First-principles data

| compound | symmetry | case | functional | formation enthalpy [eV/atom] | experiment |
|---|---|---|---|---|---|
| Rb<sub>2</sub>AgIrBr<sub>6</sub> | R-3m | - | r2SCAN+rVV10 | -1.04 | - |
| YInTe<sub>2</sub> | R-3m | - | DFT-r2SCAN | -1.16 | - |
| MgInF<sub>3</sub> | Pm-3m | - | DFT-HSE06 | -2.81 | - |
| AgCNO | Cmcm | - | optB86b-vdW | 0.34 | - |
| Cu<sub>2</sub>SnTe<sub>3</sub> | Cc | - | r2SCAN+rVV10 | -0.15 | Cu2SnTe3 (phase not stated): formation enthalpy -118.7 kJ/mol (298 K, EMF) |
| NbSiCl8 | P-1 | - | r2SCAN+rVV10 | -1.54 | - |
| CaIn2Sn | P4/mmm | - | DFT-r2SCAN | -0.41 | - |
| Mn<sub>5</sub>AsTe<sub>8</sub> | P3m1 | - | r2SCAN+rVV10 | -0.38 | - |
| NbNiB | P-62m | - | DFT-r2SCAN | -0.55 | - |
| K<sub>2</sub>LiCoH<sub>6</sub> | Fm-3m | - | DFT-PBEsol | -0.27 | - |
| FeIn<sub>2</sub>O<sub>5</sub>H | P-3m1 | - | r2SCAN+rVV10 | -1.70 | - |
| Bi2SiO5 | C2 | no spin | DFT-r2SCAN | -1.95 | - |
| Cs<sub>4</sub>TlIBr<sub>4</sub> | C2/m | - | DFT-PBE | -1.56 | - |
| NH<sub>4</sub>H<sub>2</sub>PS<sub>2</sub> | Cmme | - | r2SCAN+D4 | -0.33 | - |
| Cs3Rb3Au2Te2 | R3 | - | DFT-PBE | -0.68 | - |
| γ-Fe<sub>2</sub>SiO<sub>4</sub> | - | - | r2SCAN+U | -2.19 | formation enthalpy -1472 kJ/mol, or -2.179 eV/atom (298.15 K) |
| RbHg<sub>2</sub>F<sub>6</sub> | Fm-3m | - | DFT-r2SCAN | -1.78 | - |
| MgTiAu2 | Fm-3m | - | DFT-r2SCAN | -0.50 | - |
| HfZr<sub>4</sub>Sb<sub>4</sub> | P-6c2 | - | r2SCAN+rVV10 | -0.76 | - |
| Li<sub>12</sub>Sr<sub>4</sub>La | P-6m2 | - | DFT-r2SCAN | 0.06 | - |
| beta-MoB2 | R-3m | - | DFT-PBE | -0.45 | MoB2 (phase not stated): formation enthalpy -23 kcal/mol (298 K) |
| Rb<sub>2</sub>SmScTe<sub>4</sub> | R-3m | - | DFT-PBEsol | -1.30 | - |
| CuAl2O4 | Fd-3m | - | DFT-PBE | -2.23 | formation enthalpy -1823 kJ/mol (298 K) |
| LaFeZn<sub>4</sub> | P6<sub>3</sub>/mmc | - | DFT-r2SCAN | -0.20 | - |